| Formula | Symmetry | Case | measured | Functional | Remark | Result |
|---|---|---|---|---|---|---|
| Ca<sub>2</sub>TiSnO<sub>6</sub> | P4/mmm, no. 123 | at 3 gigapascals | - | GLLB-SC | doubtful | hole effective mass (harmonic mean over directions) 1.380 mₑ |
| ordered InGa<sub>0.5</sub>Al<sub>0.5</sub>Se<sub>3</sub> | Cm, no. 8 | - | - | PBEsol | - | hole effective mass (harmonic mean over directions) 0.693 mₑ |
| ordered ZnS<sub>0.625</sub>Se<sub>0.375</sub> | P3m1, no. 156 | -1% (0001) biaxial strain | - | PBEsol | - | hole effective mass (harmonic mean over directions) 0.388 mₑ; E<sub>strain</sub> 2.121 meV per atom; average of the two in-plane principal stresses (tension taken as positive) -1.487 GPa |
| SeICl | R-3, no. 148 | - | - | PBEsol | - | hole effective mass (harmonic mean over directions) 0.768 mₑ |
| Pb<sub>3</sub>Tl<sub>2</sub>O<sub>5</sub>F<sub>2</sub> | I4/mmm, no. 139 | - | - | r2SCAN | - | hole effective mass (harmonic mean over directions) 0.667 mₑ |
| ordered CuCl<sub>0.75</sub>Br<sub>0.25</sub> | P3m1, no. 156 | - | - | r²SCAN+D3(BJ) | - | hole effective mass (harmonic mean over directions) 0.962 mₑ |
| lithium niobite (LiNbO<sub>2</sub>) | - | - | - | r2SCAN | - | hole effective mass (harmonic mean over directions) 0.660 mₑ |
| In<sub>3</sub>BN<sub>4</sub> | Pm, no. 6 | - | - | r2SCAN | - | hole effective mass (harmonic mean over directions) 0.172 mₑ |
| KLaHfTiO6 | F-43m | at 2 GPa | - | r2SCAN | doubtful | hole effective mass (harmonic mean over directions) 1.301 mₑ |
| 4H-Si | - | - | Si (Fd-3m): hole mass 0.537 m_e | PBE | - | hole effective mass (harmonic mean over directions) 0.285 mₑ |
| Li<sub>2</sub>TeO<sub>3</sub> | Cc, no. 9 | +0.5% (100) biaxial strain | - | PBE | doubtful | hole effective mass (harmonic mean over directions) 2.377 mₑ |
| GaSe | - | atomically thin sheet | - | PBEsol | - | hole effective mass (harmonic mean over directions) 3.001 mₑ |
| CsAlSeTe | Fmmm | +3% uniaxial strain along [010] | - | optB88-vdW | doubtful | hole effective mass (harmonic mean over directions) 0.633 mₑ |
| Al<sub>2</sub>SiO<sub>5</sub> | Pnnm, no. 58 | [001] axis strained uniaxially by +4.5% | - | PW91 | doubtful | hole effective mass (harmonic mean over directions) 3.101 mₑ |
| Li<sub>2</sub>BiNbO<sub>6</sub> | Amm2, no. 38 | - | - | r2SCAN | - | hole effective mass (harmonic mean over directions) 3.380 mₑ |
| Au<sub>2</sub>O<sub>3</sub> | Fdd2, no. 43 | - | - | PBEsol | - | hole effective mass (harmonic mean over directions) 2.043 mₑ |
| HgZn5Te6 | Cm | - | - | SCAN | - | hole effective mass (harmonic mean over directions) 0.175 mₑ |
| K4PbI6 | Pbam | - | - | PBE | doubtful | hole effective mass (harmonic mean over directions) 2.671 mₑ |
| AgBeN | P21/c | - | - | PBEsol | - | hole effective mass (harmonic mean over directions) 0.719 mₑ; G<sub>VRH</sub> 39.90 GPa; E<sub>Hill</sub> 107.5 GPa; isotropic Poisson ratio (VRH) 0.347; polycrystalline longitudinal elastic wave velocity v<sub>l</sub> 5.191 km/s |
| ordered AlTe<sub>0.5</sub>Se<sub>0.25</sub>S<sub>0.25</sub> | P3m1, no. 156 | +2% [1-100] uniaxial strain, lateral dimensions fixed | - | PBE+D3(BJ) | - | hole effective mass (harmonic mean over directions) 0.383 mₑ; E<sub>strain</sub> 2.575 meV per atom; uniaxial stress (tension positive) 1.596 GPa |
| ordered Zn<sub>0.5</sub>Cd<sub>0.5</sub>SnO<sub>3</sub> | R3, no. 146 | - | - | PBEsol | - | hole effective mass (harmonic mean over directions) 2.388 mₑ |
| ordered Cd<sub>2</sub>BeS<sub>1.5</sub>Se<sub>1.5</sub> | P3m1, no. 156 | - | - | rSCAN | - | hole effective mass (harmonic mean over directions) 0.487 mₑ |
| KTa<sub>3</sub>O<sub>8</sub> | Pmmn, no. 59 | - | - | PBE | doubtful | hole effective mass (harmonic mean over directions) 5.855 mₑ |
| BaSrTi2O6 | P4/mmm | - | - | GLLB-SC | doubtful | hole effective mass (harmonic mean over directions) 1.391 mₑ |
| ordered Mg<sub>0.5</sub>Zn<sub>0.5</sub>SnO<sub>3</sub> | R3, no. 146 | +3.6% (0001) biaxial strain, out-of-plane dimension fixed | - | PBE+D3 | doubtful | hole effective mass (harmonic mean over directions) 2.229 mₑ |
| PbSe | - | atomically thin sheet, uniaxially strained in-plane by -0.5%, normal to a shortest lattice vector | - | LDA | doubtful | hole effective mass (harmonic mean over directions) 0.112 mₑ |
| BeZnSeTe | P3m1 | - | - | PBE | - | hole effective mass (harmonic mean over directions) 0.296 mₑ |
| WMo<sub>2</sub>S<sub>6</sub> | - | atomically thin sheet, +3.6% equibiaxial in-plane strain | - | RPBE+SOC | - | hole effective mass (harmonic mean over directions) 1.865 mₑ |
| GeBi<sub>2</sub>Te<sub>4</sub> | - | atomically thin sheet, uniaxial strain of +2% parallel to the shortest primitive vector | - | PBE | doubtful: the gap is so narrow that the bands may be inverted | hole effective mass (harmonic mean over directions) 0.607 mₑ |
| ordered Sn<sub>0.5</sub>Si<sub>0.5</sub>O<sub>2</sub> | P6<sub>3</sub>mc, no. 186 | - | - | SCAN | doubtful | hole effective mass (harmonic mean over directions) 2.820 mₑ |
| BiCuSeO | P4/nmm, no. 129 | -2% (110) biaxial strain | unstrained BiCuSeO (P4/nmm): hole mass 0.6 m_e (powder) | PBEsol | doubtful: the gap is so narrow that the bands may be inverted | hole effective mass (harmonic mean over directions) 0.404 mₑ |
| ordered BaZr<sub>0.5</sub>Ti<sub>0.5</sub>O<sub>3</sub> | P4/mmm, no. 123 | [110] axis strained uniaxially by -1.5% | - | revTPSS | doubtful | hole effective mass (harmonic mean over directions) 1.224 mₑ |